Mg5SSe2Te2 [Imm2]
functional: DFT (LDA)
atomic volume: 27.8 Å³/atom

ordered Sc0.8Al0.1Ga0.1N [No. 166]
functional: DFT-PBE
atomic volume: 11.1 Å³/atom

RuPtAgAl [No. 129]
functional: PET-OMat-S (machine-learned potential)
atomic volume: 15.2 Å³/atom

Ru3Ir [No. 164], (11-20)-plane biaxial strain: -2%
functional: DFT-r2SCAN
atomic volume: 13.4 Å³/atom

B1 AlN, (111)-plane biaxial strain: +0.8%
functional: PBE+D2
atomic volume: 8.4 Å³/atom
measured: unstrained AlN (P63mc): volume = 10.43 Å³/atom (diffraction)

PbSnAsBi [No. 160]
functional: revPBE
atomic volume: 37.7 Å³/atom

Li2NiMn3O8 [R-3m], +0.5% biaxial strain in the (0001) plane
functional: DFT-PBE
remark: not the ground state
atomic volume: 10.0 Å³/atom

B1 YAs
functional: DFT-PBEsol
atomic volume: 23.8 Å³/atom
measured: volume = 24.21 Å³/atom (diffraction)

CuPdNiGa [No. 216]
functional: PET-OMat-S (machine-learned potential)
atomic volume: 13.0 Å³/atom

Cs6OCl4 [No. 167]
functional: PET-OMat-S+D3(BJ) (machine-learned potential)
atomic volume: 38.8 Å³/atom
measured: volume = 38.18 Å³/atom (diffraction)

ordered In0.5GaAl0.5S3 [No. 146]
functional: MACE-MPA-0 (machine-learned potential)
atomic volume: 19.4 Å³/atom

GaSb, (001)-plane biaxial strain: +2%
functional: SevenNet-0 (machine-learned potential)
atomic volume: 30.6 Å³/atom

ordered In0.5Ga0.5As0.5Sb0.5 [No. 160], under 2 GPa pressure
functional: PET-OMat-S (machine-learned potential)
atomic volume: 28.7 Å³/atom

NaLaZr2O6 [No. 121], (001)-plane biaxial strain: -1.5%
functional: SevenNet-0 (machine-learned potential)
atomic volume: 13.7 Å³/atom

CdHgTe2 [P3m1]
functional: PBEsol+D3
atomic volume: 32.7 Å³/atom

Sn2CGe [No. 115]
functional: DFT-PBEsol
atomic volume: 21.5 Å³/atom

KCoF3 [No. 123], under 4.5 GPa pressure
functional: MACE-MPA-0 (machine-learned potential)
atomic volume: 13.3 Å³/atom
measured: KCoF3 (Pm-3m) at ambient pressure: volume = 13.49 Å³/atom (diffraction)

tetragonal ZrO2, (001)-plane biaxial strain: -1.5%
functional: PET-MAD-S 1.6 (machine-learned potential)
atomic volume: 11.0 Å³/atom
measured: unstrained ZrO2 (P42/nmc): volume = 11.13 Å³/atom (diffraction)

cubic LaAlO3 [Pm-3m], +0.5% biaxial strain in the (001) plane
functional: PET-OMat-S (machine-learned potential)
atomic volume: 11.1 Å³/atom
measured: unstrained LaAlO3 (Pm-3m): volume = 11.11 Å³/atom (diffraction)

Zr3Co3GeSi2 [P-6]
functional: DFT (LDA)
atomic volume: 14.2 Å³/atom

Tm5Ni6In11 [No. 65]
functional: DFT-PBE
atomic volume: 20.4 Å³/atom

Sn3N4 [I-43d]
functional: PET-OMAD-S+D3(BJ) (machine-learned potential)
atomic volume: 14.3 Å³/atom

Sc2InGaO6 [R3], -1.5% uniaxial strain along [1-100]
functional: DFT-r2SCAN
atomic volume: 11.4 Å³/atom

hexagonal BaTiO3, +2% [1-100] uniaxial strain
functional: DFT-PBE
atomic volume: 13.6 Å³/atom
measured: unstrained BaTiO3 (P63/mmc): volume = 13.21 Å³/atom (296 K, diffraction)